Simulation summary

| Formula | Symmetry | measured | Functional | Remark | Cell volume per atom [A^3/atom] |
|---|---|---|---|---|---|
| LuIr2 | Fd-3m | volume = 17.18 Å³/atom (diffraction) | HSE06 hybrid DFT | - | 17.3 |
| Cs2Hg3I8 | Cm | volume = 45.23 Å³/atom (294 K, diffraction) | B3LYP | it relaxed far from the starting structure | 59.0 |
| brucite (MDH) | - | volume = 8.20 Å³/atom (diffraction) | r²SCAN0 | - | 7.9 |
| FeSi-type RuGe | - | - | SCAN | - | 14.1 |
| cobalt monoboride (CoB) | Pnma | volume = 7.86 Å³/atom (diffraction) | r2SCAN meta-GGA | - | 7.6 |
| gold (Au) | - | volume = 16.88 Å³/atom (293 K, diffraction) | r²SCAN+D3 | - | 17.2 |
| ScCu2 | I4/mmm | - | PET-OMat (a learned potential that was trained on PBE), at its own relaxed structure and not DFT's | - | 15.2 |
| lawrencite (FeCl2) | R-3m | volume = 21.91 Å³/atom (diffraction) | BEEF-vdW | - | 22.9 |
| K2Hg3Sn2S8 | Aea2 | volume = 27.20 Å³/atom (293 K, diffraction) | DFT-LDA | - | 25.6 |
| YbVO4 | I41/amd | volume = 12.87 Å³/atom (diffraction) | vdW-DF2 | - | 13.9 |
| ZnS2 | Pa-3 | - | MS2 | - | 17.3 |
| B2 iron monoaluminide | - | volume = 12.32 Å³/atom (diffraction) | rVV10 | - | 12.0 |
| gamma′-Ni3Al | Pm-3m | - | OFR2 | - | 10.9 |
| LaPt | Cmcm | - | r²SCAN+D3 | - | 24.8 |
| iron trigallide (FeGa3) | P4_2/mnm | volume = 16.07 Å³/atom (diffraction) | optB86b-vdW | - | 15.8 |
| YAB (yttrium aluminium borate) | R32 | volume = 9.03 Å³/atom (diffraction) | vdW-DF2 | - | 9.5 |
| BaSnS2 | P2_1/c | volume = 28.57 Å³/atom (diffraction) | DFT (PBE) | - | 30.4 |
| rutile-type chromium(IV) oxide | - | volume = 9.50 Å³/atom (diffraction) | MS2 | - | 9.4 |
| barium nickel tantalate (Ba3NiTa2O9) | P-3m1 | volume = 13.53 Å³/atom (diffraction) | HSE06+D3 | - | 13.2 |
| calcium wolframate (CaWO4) | I4_1/a | volume = 13.02 Å³/atom (298 K, diffraction) | vdW-DF-cx | - | 12.9 |
| Li2In2GeSe6 | Cc | volume = 25.68 Å³/atom (296 K, diffraction) | MS2 | - | 26.1 |
| AlB2-type yttrium disilicide | - | volume = 17.71 Å³/atom (diffraction) | PET-MAD (a learned potential that was trained on r²SCAN), at its own relaxed structure and not DFT's | - | 19.2 |
| hauerite (MnS2) | Pa-3 | volume = 18.76 Å³/atom (diffraction) | r2SCAN meta-GGA | - | 18.5 |
| Nb5Si3 | I4/mcm | volume = 15.91 Å³/atom (diffraction) | BLYP | - | 16.9 |